When O in an interstitial position (Oᵢ) in Cu2 In1 Pd8 (No. 12) is calculated with r²SCAN, the interstitial oxygen binding energy is -0.40 eV, the relaxation volume Ω_rel of an interstitial oxygen atom is 11.7 Å3 and the difference in total cell magnetic moment (with minus without one interstitial O atom) is 0.00 Bohr magnetons.
We ran r²SCAN on a (100) slab of Al1 Ir1 Zr1 (No. 38) and found that its E_ads(H) from r2SCAN is -0.736 eV.
We ran HSE on Na2 O3 V1 (No. 12) and found that its calculated band gap is 3.0 eV.
When a (101) slab of Ag1 Al1 Cd2 O4 (No. 121) (differently terminated) is calculated with r²SCAN (remark: may be polar), the E_surf is 1.2 J m⁻².
We ran r²SCAN on V-phase Sc₂AlSi₂ and found that its modulus of elasticity in shear is 80 GPa and its E is 193 GPa.
When a (100) slab of Fe13 Ge3 (No. 221) is calculated with RPBE, the DFT (RPBE) adsorption energy for H* is -0.311 eV, the RPBE adsorption energy of CO is -1.38 eV and the relative adsorption energy Ead(H) − Ead(CO) at the RPBE level is 1.07 eV.
When the (10-14) surface of U2ScNi9 (R3m) is calculated with r²SCAN, the E_surf is 2.1 J m⁻².
We ran r2SCAN+rVV10 on Ag1 Bi1 Sr1 (No. 194) and found that its density is 7.58 g cm⁻³, its formation energy with respect to competing phases is -33 meV atom⁻¹, its cohesion energy is 3.27 eV/atom and its Fermi-level density of states is 0.01 per eV per atom.
When Al1 B2 Ti2 (No. 187) is calculated with r²SCAN, the density is 3.99 g cm⁻³, the formation energy with respect to competing phases is 17 meV atom⁻¹, the cohesion energy is 5.90 eV/atom and the Fermi-level density of states is 0.30 per eV per atom.
We ran r2SCAN+rVV10 on thallium indium sulfide-III and found that its calculated smallest valence-to-conduction band separation at the same k-point is 1.67 eV. Experimentally, TlInS2 (layered, C2/c) has a smallest direct gap of 2.58 eV (10 K, absorption and reflection spectroscopy).
When a (110) slab of In1 Rb1 Te2 (No. 140) is calculated with r2SCAN+rVV10 (remark: may be polar), the E_surf is 0.8 J m⁻².
When Cs8 In2 O7 (No. 14) is calculated with r²SCAN, the density is 5.19 g cm⁻³, the formation energy with respect to competing phases is -2 meV atom⁻¹ and the cohesion energy is 3.24 eV/atom.
When a neutral Se vacancy in MgCdSe2 (Pna21) is calculated with r2SCAN+rVV10, the vacancy-induced Δμ_tot is 0.00 Bohr magnetons.
When a (111) slab of Be1 Cu7 (No. 225) is calculated with r²SCAN, the E_surf is 1.6 J m⁻².
We ran r2SCAN+D4 on a (110) slab of AlC₄N₂H₄Br₃ (No. 15) and found that its E_surf is 0.1 J m⁻².
We ran r2SCAN+rVV10 on a (202̄1) slab of Ge1 N2 Y3 (No. 194) and found that its E_surf is 1.5 J m⁻².
We ran r²SCAN on a (112̄0) slab of Ca1 F6 Na1 Y1 (No. 143) and found that its E_surf is 0.8 J m⁻².
We ran HSE on glaserite-type K₃TmV₂O₈ (remark: 4f levels left out) and found that its calculated band gap is 5.0 eV.
We ran HSE on Rb3V5O14 (P31m) and found that its calculated band gap is 3.5 eV.
We ran r2SCAN+U on Cr1 F6 Mo1 (No. 148) and found that its bulk modulus B is 32 GPa.
We ran r²SCAN on TiTaCu (P4/nmm) and found that its E_f is -0.1 eV/atom.
We ran r²SCAN on Co1 O32 S8 Te7 (No. 1) and found that its bulk modulus B is 28 GPa.
When Lu2 O4 (No. 12) is calculated with an estimate of Ce³⁺'s light (r2SCAN+U ΔSCF and a learned potential's force constants), the estimated Stokes shift for trivalent cerium is 0.51 eV and the estimated FWHM of each of the two Ce³⁺ emission bands at 300 K is 312 meV.
When a (110) slab of Au1 Ce1 Rh2 (No. 123) is calculated with r²SCAN, the vacuum work function is 3.8 eV.